SrGa2O4 in I-4
functional: hybrid DFT (HSE06)
calculated bandgap: 4.88 eV
measured: SrGa2O4 (phase not stated): optical gap = 4.7 eV (optical absorption)

BaCl3Li in I4/mcm, no. 140
functional: hybrid DFT (HSE06)
calculated bandgap: 5.78 eV

BAsO3 in R3c
functional: hybrid DFT (HSE06)
calculated bandgap: 5.45 eV

Na4Mg4Bi3Sb in Pmc21
functional: r²SCAN+rVV10
calculated bandgap: 0.92 eV

ScSn2 in I41/amd, no. 141
functional: DFT (r2SCAN)
calculated bandgap: 0.00 eV

Li8S14Zr5 in C2/m, no. 12
functional: DFT (r2SCAN)
calculated bandgap: 1.38 eV

KAsS2 in Cc
functional: hybrid DFT (HSE06)
calculated bandgap: 3.00 eV

F7I2Ta in C2/c, no. 15
functional: hybrid DFT (HSE06)
calculated bandgap: 2.23 eV

AuCsI4O12 in P1, no. 1
functional: DFT (r2SCAN)
calculated bandgap: 2.50 eV
measured: AuCsI4O12 (C2): band gap = 2.6 eV

CsAuTe in Pmma
functional: DD-r²SCANH with spin-orbit coupling
calculated bandgap: 2.14 eV

KI2O5F in Pc, start: r²SCAN
functional: GW (G0W0@r²SCAN)
calculated bandgap: 5.50 eV

Ba4O12SnTi3 in R3m, no. 160
functional: hybrid DFT (HSE06)
calculated bandgap: 4.34 eV